DFT results

1. Na3Bi2 (space group C2/c): LDA cell volume per atom 28 Å^3/atom
2. W2MoReS8 (space group Pmm2): r2SCAN (remark: doubtful: it includes the strain energy of another functional's geometry) ΔEf -0.8 eV atom⁻¹
3. BrClCs2I4Sn (space group I4mm, #107), +3% biaxial strain in the (001) plane, other dimensions held: PBEsol electron band mass 0.32 m_e
4. Co2FeAl (space group Fm-3m): revTPSS (remark: doubtful) DOS near EF (about ±0.2 eV) 0.230 states/eV per atom, spin polarisation in the vicinity of the Fermi level 83.88 %
5. Ge3Si5 (space group Amm2, #38): r2SCAN lowest Γ-point phonon frequency excluding acoustic modes (imaginary reported as negative) 82.60 1/cm
6. CsCu2I3 (space group Cmcm, #63): PBEsol electron band mass 0.27 m_e
7. Sc2AlN3 (space group I-4m2): PBEsol electron band mass 0.64 m_e
8. Al3Ga2InN6 (space group Cm, #8), +4.5% shear strain between [010] and [100]: PBE average nearest-neighbor distance 1.936 Å, d_min(In–first shell) 2.100 Å, maximum distance from In to its first-shell neighbors 2.152 Å
9. TiSi4C5 (space group R3m), at 2 GPa: PBE calculated minimum vertical band gap 1.571 eV
10. cesium hexafluoroniobate(V) (CsNbF6) (space group R-3, #148), -1% uniaxial strain along [0001]: optB88-vdW cell volume per atom 17 Å^3/atom; vs experimental value: unstrained CsNbF6 (R-3): volume = 18.22 Å³/atom (diffraction)
11. InScZnO4 (space group R3m): MACE-MPA-0 (machine-learned potential) lowest Γ-point phonon frequency excluding acoustic modes (imaginary reported as negative) 77.65 1/cm
12. O6SiSnZn2 (space group R3, #146): r2SCAN cell volume per atom 10 Å^3/atom
13. CdZn3Se3Te (space group Pmm2): PET-OMAD-S+D3(BJ) (machine-learned potential) GH 22.48 GPa, VRH-averaged elastic modulus E 60.04 GPa
14. ClCrP (space group P3m1, #156), on the lattice of CrAsCl: r²SCAN+rVV10 magnetic moment per atom 0.7 μ_B/atom
15. AlC2Ti3 (space group P6_3/mmc, #194): PBEsol cell volume per atom 12 Å^3/atom
16. Ca2HgSb (space group Fm-3m, #225), +3% biaxial strain in the (111) plane, other dimensions held: LDA DOS near EF (about ±0.2 eV) 0.746 states/eV per atom, mean magnitude of the group velocity on the Fermi surface 5.642 10⁵ m/s, mean in-plane stress (negative in compression) 2.842 GPa
17. AlInN5Sc3 (space group Cm, #8): HSE03 calculated electronic band gap 1.8 eV
18. AlB2N3 (space group P6_3/mmc, #194), at 6 GPa: PBEsol+D3(BJ) calculated electronic band gap 1.8 eV
19. C5Ge3 (space group P-43m, #215): PBEsol K0 225 GPa
20. AlGaIn2N4 (space group Pm, #6): LDA hole effective mass mh* harmonically averaged over directions 0.353 m_e
21. STeW, 2D form, +1% biaxial strain in its plane: PBEsol (remark: doubtful) valence band maximum below the vacuum level 4.3 eV
22. C4Si3Ti (space group P3m1, #156): r2SCAN ΔEf -0.3 eV atom⁻¹
23. GeMg2N4Sn (space group Pc, #7), +2% biaxial strain in the (001) plane, other dimensions held: HSE06@PBE calculated electronic band gap 2.5 eV
24. Co3MoRu3Ti (space group Pm, #6): SevenNet-l3i5 (machine-learned potential) ΔEf -0.2 eV atom⁻¹